Simulation summary

With GFN1-xTB (tight binding), we obtain for a sheet of GeC (remark: without LO-TO splitting) a highest optical phonon frequency at Γ of 803 cm^-1.

Calculations on NiCoPd (I4mm) with MACE-MPA-0 (machine-learned potential) (remark: without LO-TO splitting) yield a highest optical phonon frequency at Γ of 231 cm^-1.

With PBE+D3(BJ), we obtain for gallium aluminum antimonide (GaAlSb2) (#160) (remark: without LO-TO splitting) a highest optical phonon frequency at Γ of 320 cm^-1.

Calculations on La2Na2Sb2O (#44) with MACE-MPA-0 (machine-learned potential) (remark: without LO-TO splitting) yield a highest optical phonon frequency at Γ of 312 cm^-1.

Calculations on AuIn2 (P-3m1) with PET-OMAD-S (machine-learned potential) (remark: without LO-TO splitting) yield a highest optical phonon frequency at Γ of 148 cm^-1.

Calculations on PtTe2 (P-3m1) (+3% uniaxial strain along [0001], other dimensions held) with r2SCAN+D3(BJ) (remark: without LO-TO splitting) yield a highest optical phonon frequency at Γ of 169 cm^-1.

Calculations on ZrSi6C7 (#119) with PET-OMat-S (machine-learned potential) (remark: without LO-TO splitting) yield a highest optical phonon frequency at Γ of 868 cm^-1.

Calculations on In3LiAs2Se2 (#115) with DFT-PBEsol (remark: without LO-TO splitting) yield a highest optical phonon frequency at Γ of 353 cm^-1.

Calculations on the Y-Zn compound YZn (#221) (on the lattice of YCu) with DFT-PBE (remark: without LO-TO splitting) yield a highest optical phonon frequency at Γ of 161 cm^-1.

With PET-OMAD-S (machine-learned potential), we obtain for Na3AsSe4 (I-43m) (on the lattice of Na3PSe4) (remark: without LO-TO splitting) a highest optical phonon frequency at Γ of 274 cm^-1.

With DFT-PBEsol, we obtain for SnGeO4 (#13) (-3.6% biaxial strain in the (100) plane) (remark: without LO-TO splitting) a highest optical phonon frequency at Γ of 790 cm^-1.

Calculations on rock-salt ZrN with DFT-PBE (remark: doubtful; without LO-TO splitting) yield a highest optical phonon frequency at Γ of 477 cm^-1.

With PET-OMat-S (machine-learned potential), we obtain for hafnium zirconium nitride (HfZr5N6) (#187) (remark: without LO-TO splitting) a highest optical phonon frequency at Γ of 620 cm^-1.

With DFT-r2SCAN, we obtain for cubic CaZrO3 (Pm-3m) (remark: without LO-TO splitting) a highest optical phonon frequency at Γ of 611 cm^-1.

With DFT (LDA), we obtain for tin lead selenide (SnPbSe2) (#129) (remark: without LO-TO splitting) a highest optical phonon frequency at Γ of 133 cm^-1.

Calculations on AlNO4 (#154) with SevenNet-l3i5+D3(BJ) (machine-learned potential) (remark: without LO-TO splitting) yield a highest optical phonon frequency at Γ of 1092 cm^-1.

Calculations on bismuth tantalum telluride (BiTaTe4) (#187) with rev-vdW-DF2 (remark: without LO-TO splitting) yield a highest optical phonon frequency at Γ of 187 cm^-1.

Calculations on LiCuClBr (R3m) with DFT-PBE (remark: without LO-TO splitting) yield a highest optical phonon frequency at Γ of 300 cm^-1.

Calculations on titanium niobium silicide (TiNbSi4) (#22) with PET-MAD-S 1.6 (machine-learned potential) (remark: without LO-TO splitting) yield a highest optical phonon frequency at Γ of 410 cm^-1.

Calculations on LiCaMg2 (P4/mmm) with MACE-MPA-0 (machine-learned potential) (remark: without LO-TO splitting) yield a highest optical phonon frequency at Γ of 300 cm^-1.

Calculations on the Ba-Hg compound BaHg (#221) (+2% biaxial strain in the (001) plane, other dimensions held) with PET-OMat-S (machine-learned potential) (remark: without LO-TO splitting) yield a highest optical phonon frequency at Γ of 57 cm^-1.

Calculations on lutetium gallium aluminum oxide (LuGa2AlO6) (#146) with MACE-MPA-0+D3(BJ) (machine-learned potential) (remark: without LO-TO splitting) yield a highest optical phonon frequency at Γ of 683 cm^-1.

With DFT-PBEsol, we obtain for Sn3Se2Te (#164) (+0.75% biaxial strain in the (0001) plane) (remark: without LO-TO splitting) a highest optical phonon frequency at Γ of 150 cm^-1.

With DFT-PBE, we obtain for gallium aluminum oxide (GaAlO3) (#160) (remark: without LO-TO splitting) a highest optical phonon frequency at Γ of 737 cm^-1.

Calculations on 2H-InAgO2 with PET-OMAD-S+D3(BJ) (machine-learned potential) (remark: without LO-TO splitting) yield a highest optical phonon frequency at Γ of 658 cm^-1. Experiment gives InAgO2 (3-layer polytype, R-3m) a highest zone-centre phonon of 614 cm⁻¹ (powder, Raman).

Calculations on the Cd-Zn compound CdZn (#187) with PET-OMAD-S (machine-learned potential) (remark: doubtful: it relaxed to a cell whose proportions differ from the given one's by over 8%; without LO-TO splitting) yield a highest optical phonon frequency at Γ of 187 cm^-1.

Calculations on Cd2RbAsSe (#119) with PET-OMAD-S (machine-learned potential) (remark: without LO-TO splitting) yield a highest optical phonon frequency at Γ of 200 cm^-1.

With PET-OMat-S (machine-learned potential), we obtain for Zn4Hg4S7Se (#156) (-4.5% uniaxial strain along [0001], other dimensions held) (remark: without LO-TO splitting) a highest optical phonon frequency at Γ of 337 cm^-1.

Calculations on Cu2ClI (#156) with PET-MAD-S 1.6 (machine-learned potential) (remark: without LO-TO splitting) yield a highest optical phonon frequency at Γ of 237 cm^-1.

Calculations on rutile PbO2 with DFT (LDA) (remark: without LO-TO splitting) yield a highest optical phonon frequency at Γ of 620 cm^-1. As measured, it has a highest zone-centre phonon of 653 cm⁻¹ (Raman).

Calculations on a sheet of GaTe (+1% uniaxial strain in its plane, at right angles to a shortest lattice vector) with PET-MAD-S 1.6+D3(BJ) (machine-learned potential) (remark: without LO-TO splitting) yield a highest optical phonon frequency at Γ of 291 cm^-1.

Calculations on lead strontium zirconium oxide (PbSrZr2O6) (#38) with SevenNet-0+D3(BJ) (machine-learned potential) (remark: without LO-TO splitting) yield a highest optical phonon frequency at Γ of 743 cm^-1.